Calculated properties

NbTaSi2C4 [No. 111] was studied in PET-OMat-S (machine-learned potential), where its mean atomic volume equals 12.4 Å3/atom.

Within WC, rock-salt GaN [No. 225] is found to have a mean atomic volume of 9.6 Å3/atom. As measured, GaN (P63mc) has a volume of 11.52 Å³/atom (diffraction).